DFT results

AlB2-type molybdenum diboride / r²SCAN / shear modulus 172 GPa / Young's modulus 435 GPa / Poisson ratio 0.27 / density 7.45 g/cm³ / hydrostatic bulk modulus 312 GPa / universal anisotropy index 0.56; vs measured: density 7.8 g/cm³ (hexagonal), bulk modulus 317 GPa (powder, synchrotron XRD in a diamond anvil cell to 32.1 GPa); MoB2 (phase not stated): Young's modulus 569 GPa
Ca4YAg5 [P4/mmm] / r²SCAN (remark: metallic, and in good metals electrons carry most of the heat) / bulk over shear modulus 2.48 / longitudinal sound speed 3.59 km/s / transverse sound speed 1.84 km/s / mean sound speed 2.06 km/s / Debye temperature 210 K / minimum lattice thermal conductivity 0.48 W/(m K)
ScNH3Br3 [P-1] / r2SCAN+rVV10 / electrons per atom (filled shells, Sc 3d) 1.3 / band centre from the valence band top (filled shells, Sc 3d) -1.95 eV / electrons per atom (filled shells, N 2p) 4.3 / band centre from the valence band top (filled shells, N 2p) -5.13 eV / electrons per atom (filled shells, H 1s) 0.4 / band centre from the valence band top (filled shells, H 1s) -6.39 eV
RhPd2Cs2S4 [Fmmm] / r2SCAN+rVV10 / field gradient Vzz (Cs) -5.89 ×10²¹ V/m² / field gradient's asymmetry (Cs) 0.10 / quadrupole coupling size (Cs) 0.488 MHz / highest NQR line (Cs) 0.105 MHz / field gradient Vzz (Rh) -17.0 ×10²¹ V/m² / field gradient's asymmetry (Rh) 0.19
TlNaF2 [P4/nmm] / r2SCAN+rVV10 / hole mass (in the ab plane) 0.76 m_e
GaInBa2N [P2_1/m] / r2SCAN+rVV10 / quadrupole coupling size (Ga) 59.5 MHz / highest NQR line (Ga) 30.9 MHz / field gradient Vzz (N) 1.34 ×10²¹ V/m² / field gradient's asymmetry (N) 0.89 / quadrupole coupling size (N) 0.662 MHz / highest NQR line (N) 0.644 MHz
Co2Sb3Te [Pm] / r²SCAN / mean Bader charge (Co) -0.15 e / mean Bader charge (Sb) 0.16 e / mean Bader charge (Te) -0.16 e
SnTiNiSe3 [P2_1/m] / HSE / theoretical band gap 0.22 eV
TiPuLi2F8 [I-4] / r2SCAN+U / magnetisation 0.50 T
SnCu2Ba [R-3m] / r²SCAN / width of hyperbolic range 0.00 eV / mean interband ε2 from 800 to 2500 nm 18
CoMgRbCl5 [C2/c] / HSE / theoretical least direct gap 4.81 eV
ScYSbTe [R3m] / r2SCAN+rVV10 / plasma frequency 2.51 eV / rms Fermi velocity 3.59 ×10⁵ m/s / resistivity times mean free path 29.9 ×10⁻¹⁶ Ω m² / lowest plasma frequency 1.73 eV / highest plasma frequency 2.82 eV / resistivity times mean free path along best axis 24.1 ×10⁻¹⁶ Ω m²